Computed values

With DFT (PBE), we obtain for CaTiO3 (space group R3m) a formation enthalpy of -3.07 eV atom⁻¹. In the lab, CaTiO3 (α) shows a formation enthalpy of -1658.5 kJ/mol, or -3.4379 eV/atom (298 K).
Calculations on HfSiC2 (space group P3m1) with DFT (PBE) yield a V/N of 13.3 Å^3/atom.
Calculations on ZrS2 (space group P-3m1) ((0001) plane strained biaxially by -0.75%) with DFT-LDA (remark: doubtful: it includes the strain energy of another functional's geometry) yield an E_strained − E_unstrained of -2.248 meV per atom.
Calculations on CuGaO2 (space group P3m1) with DFT (PBEsol) yield a DOS within ~0.2 eV of EF of 0.417 states/eV per atom, an average band velocity magnitude at EF of 1.264 10⁵ m/s and a maximum local spin moment of 0.077 μ_B.
Calculations on Li3PS4 (space group I-42m) (at 5 GPa) with DFT (PBEsol) (remark: doubtful) yield a hole eff. mass (directional harmonic avg.) of 1.003 m_e.
Calculations on NbMo3 (space group Pm-3m) with DFT (PBE) yield a lowest zone-center optical phonon frequency (negative if imaginary) of 110.8 cm⁻¹.
With HSE06@PBE, we obtain for Cd2ZnS3 (space group I-4m2) ((001) in-plane biaxial strain of +3%, no out-of-plane cell relaxation) a calculated Eg^dir of 2.033 eV.
Calculations on Li3Fe3TeO8 (space group R-3m) with DFT (PBEsol) yield a magnetic moment of 0.87 μB per atom.
With DFT (r2SCAN), we obtain for epsilon-TiH2 ((001) plane strained biaxially by -1.6%) an a-axis length of 3.148 angstrom, a lattice constant c of 4.281 angstrom, a volumetric mass density of 3.905 g/cm³, an avg. NN distance rNN of 1.903 angstrom, a minimum distance from Ti to its nearest neighbors of 1.903 angstrom and a longest Ti–X distance (X = first-shell neighbor) of 1.903 angstrom. As measured, unstrained TiH2 (I4/mmm) has a = 3.2, c = 4.27 Å (80 K). As measured, unstrained TiH2 (tetragonal, I4/mmm) has a density of 3.9 g/cm³.
Calculations on TaWMo2N4 (space group P3m1) with DFT (PBEsol) yield a DOS within ~0.2 eV of EF of 0.343 states/eV per atom.
With PBE+rVV10L, we obtain for Li2ZrWO6 (space group R3) a hole eff. mass (directional harmonic avg.) of 2.224 m_e.
Calculations on Sc3Y2Al3N8 (space group Cm) ((010) plane strained biaxially by -0.8%) with DFT (r2SCAN) yield an a-axis length of 9.856 angstrom, a unit-cell edge length b of 4.557 angstrom, a lattice constant c of 9.279 angstrom, a volumetric mass density of 4.624 g/cm³, an avg. NN distance rNN of 2.057 angstrom and a minimum distance from N to its nearest neighbors of 1.915 angstrom.
With DFT (r2SCAN), we obtain for SnSi3O8 (space group P3) an electron effective mass m* of 0.75 m_e.
With rev-vdW-DF2, we obtain for GaB3N2Sb2 (space group R3m) a V/N of 13.9 Å^3/atom.
With HSEsol, we obtain for HfSi2O6 (space group C222) (at 2 GPa) a calculated Eg^dir of 6.921 eV.
With DFT (PBE), we obtain for Sc2InHf2N5 (space group R-3m) (at 12 GPa) an a-axis length of 3.171 angstrom, a lattice constant c of 41.95 angstrom, a volumetric mass density of 8.618 g/cm³, an avg. NN distance rNN of 2.225 angstrom, a minimum distance from Hf to its nearest neighbors of 2.088 angstrom and a longest Hf–X distance (X = first-shell neighbor) of 2.294 angstrom.
Calculations on ReSeTe (space group P-6m2) with rev-vdW-DF2 yield a volumetric mass density of 9.540 g/cm³, an avg. NN distance rNN of 2.621 angstrom, an a-axis length of 3.464 angstrom, a lattice constant c of 13.15 angstrom and an average Re-site bond length (6 nearest neighbors) of 2.621 angstrom.
Calculations on 1T-PtSe2 with vdW-DF-cx yield an elastic stiffness c13 of 41.62 GPa, an elastic stiffness c33 of 45.74 GPa, an elastic stiffness c44 of 33.11 GPa and a Poisson's ratio (Voigt–Reuss–Hill average) of 0.270. Experiment gives PtSe2 (layered, P-3m1) a C33 of 31.8 GPa (film, low-frequency Raman and coherent phonon spectroscopy).
With rVV10, we obtain for WMoTe4 (space group P-6m2) a V/N of 26.6 Å^3/atom.
Calculations on NbVO5 (space group Cc) (ε_[001] = +1.5%, uniaxial) with DFT (PBE) yield a longest Nb–X distance (X = first-shell neighbor) of 2.230 angstrom and a mean transverse strain ε_trans of -0.324 %.
Calculations on wurtzite SiGe (space group P63mc) ((11-20) plane strained biaxially by +2.4%) with LAK yield an E_strained − E_unstrained of 14.39 meV per atom and a mean in-plane stress σ∥ (positive = tensile) of 4.247 GPa.
Calculations on tetragonal LLTO (LiLaTi2O6) with MACE-MPA-0 (machine-learned potential) yield a V/N of 11.9 Å^3/atom.
With PBE+SOC, we obtain for Mo2NbGe6 (space group C222) a DOS within ~0.2 eV of EF of 0.402 states/eV per atom.
With DFT (PBEsol), we obtain for In2GaSbAs2 (space group Imm2) a V/N of 28.4 Å^3/atom.